Simulation summary

* RaSiO2(OH)2 (#14): DFT (r2SCAN) cell volume per atom 13.0 Å^3/atom
* Sr2Rh4GeAs3 (P-4m2): DFT (r2SCAN) cell volume per atom 18.6 Å^3/atom
* Nb2NiSe2S4 (#12): r²SCAN+rVV10 cell volume per atom 20.2 Å^3/atom
* scandium monoselenide (#194): DFT (r2SCAN) cell volume per atom 20.6 Å^3/atom; vs measured: ScSe (Fm-3m): volume 20.09 Å³/atom (diffraction)